{"formula": "Si2GeSn (100)", "sg": "Fmm2", "case": "12.1 Å layer with hydrogen surface passivation", "xc": "LDA", "calculated band gap Eg [eV]": 0.63}
{"formula": "Ti4C2GeSn (11-20)", "sg": "P-6m2", "case": "7.8 Å thin film", "xc": "HSE06", "calculated band gap Eg [eV]": 0.00}
{"formula": "Sc3CoCu2", "sg": "Cmmm", "case": "(010) surface, 20.2 Å film", "xc": "HSE12s", "calculated band gap Eg [eV]": 0.00}
{"formula": "BaSr2TeS2", "sg": "Cc", "xc": "HSE12s", "calculated band gap Eg [eV]": 2.70}
{"formula": "Mn3Co4Ga (100)", "sg": "I4/mmm", "case": "6.0 Å thin film", "xc": "PBEsol+DMFT", "calculated band gap Eg [eV]": 0.00}
{"formula": "Ce2SeF4 (10-11)", "sg": "R-3m", "case": "7.0 Å thin film", "xc": "PBEsol", "calculated band gap Eg [eV]": 0.00}
{"formula": "RbK3In4Sb4H4", "sg": "R3m", "xc": "AM05", "calculated band gap Eg [eV]": 0.82}
{"formula": "Re2SSe2Te", "sg": "P-1", "case": "2D sheet, 1 monolayer", "xc": "rev-vdW-DF2", "calculated band gap Eg [eV]": 1.24}
{"formula": "CaScNi2Al4 (010)", "sg": "Amm2", "case": "10.0 Å thin film", "xc": "PBEsol", "calculated band gap Eg [eV]": 0.00}
{"formula": "Pt2NiSi4 (10-11)", "sg": "R-3m", "case": "9.7 Å thin film", "xc": "r2SCAN+rVV10", "calculated band gap Eg [eV]": 0.00}
{"formula": "Hf3RuZn2", "case": "(110) slab, ca. 9 Å thick, outermost ruthenium exchanged for osmium", "xc": "HSE06", "calculated band gap Eg [eV]": 0.00}
{"formula": "NpS2", "sg": "P4/nmm", "xc": "PBEsol", "calculated band gap Eg [eV]": 0.00}
{"formula": "Co2PtNi8", "sg": "C2/m", "case": "(100) surface, 18.4 Å film", "xc": "r2SCAN", "calculated band gap Eg [eV]": 0.00}
{"formula": "Fe5Ni", "sg": "C2/m", "xc": "HSE03", "remark": "not the ground state", "calculated band gap Eg [eV]": 0.00}
{"formula": "PtNi3Cu2Al4 (11-20)", "sg": "P3m1", "case": "4.0 Å thin film", "xc": "HSE06", "calculated band gap Eg [eV]": 0.00}
{"formula": "TiNbSe4", "sg": "C2/m", "xc": "LDA", "calculated band gap Eg [eV]": 0.00}
{"formula": "AuAsTe (010)", "sg": "Cm", "case": "6.0 Å thin film", "xc": "mBEEF", "remark": "doubtful: the gap is so narrow that the bands may be crossed or inverted", "calculated band gap Eg [eV]": 0.05}
{"formula": "ZrSnSe4", "case": "2D sheet", "xc": "vdW-DF3-opt2", "calculated band gap Eg [eV]": 0.00}
{"formula": "PtAgCu5Al (11-20)", "sg": "R3m", "case": "10.4 Å thin film", "xc": "HSE06", "calculated band gap Eg [eV]": 0.00}
{"formula": "Sc4Pt2AgZn (11-20)", "sg": "R-3m", "case": "4.7 Å thin film", "xc": "HSE06", "calculated band gap Eg [eV]": 0.00}
{"formula": "SrSbS2I (110)", "sg": "P21/m", "case": "12.6 Å thin film", "xc": "HISS", "remark": "doubtful: the cells may differ in a second way, such as a distortion that only some of them made, so their differences needn't come from the stated change", "calculated band gap Eg [eV]": 3.00}
{"formula": "CeBr3", "sg": "P63/m", "xc": "HISS", "remark": "doubtful: the run may have ended in a false, metastable or unconverged electronic or spin state", "calculated band gap Eg [eV]": 4.68, "experimental value": "CeBr3 (P63/m): optical gap = 3.6 eV (film, lowest absorption peak)"}
{"formula": "RbMo3Se3 (0001)", "sg": "P63/m", "case": "11.2 Å thin film", "xc": "PBEsol", "calculated band gap Eg [eV]": 0.00}
{"formula": "HfSe3", "sg": "P21/m", "xc": "HSEsol", "calculated band gap Eg [eV]": 0.99, "experimental value": "optical gap = 1.02 eV (ZrSe3 type, diffuse reflectance spectroscopy)"}
{"formula": "Sr4RhAg (110)", "sg": "C2/c", "case": "14.3 Å thin film", "xc": "HSE06", "calculated band gap Eg [eV]": 0.00}
{"formula": "LaNi4In6 (100)", "sg": "I-42m", "case": "10.0 Å thin film", "xc": "HSE06", "calculated band gap Eg [eV]": 0.00}
{"formula": "Rh4NiZn", "case": "(100) film, about 13 Å thick (on the ordered crystal's own axes), with Co for the outermost Ni", "xc": "HSE12s", "calculated band gap Eg [eV]": 0.00}
{"formula": "Rh2Co3", "sg": "R-3m", "case": "(10-11) surface, 4.5 Å film", "xc": "PBEsol+DMFT", "calculated band gap Eg [eV]": 0.00}
{"formula": "Rb2MnI6", "sg": "Fm-3m", "xc": "PBEsol+DMFT", "calculated band gap Eg [eV]": 0.47}
{"formula": "BeCuS2", "sg": "P-4m2", "xc": "HISS", "calculated band gap Eg [eV]": 0.00}
{"formula": "Hf2Ni2Sn (100)", "sg": "P42/mnm", "case": "10.5 Å thin film", "xc": "HSE06", "calculated band gap Eg [eV]": 0.00}
{"formula": "LaLuO3", "sg": "Pnma", "xc": "r2SCAN", "calculated band gap Eg [eV]": 4.76, "experimental value": "optical gap = 5.6 eV (perovskite)"}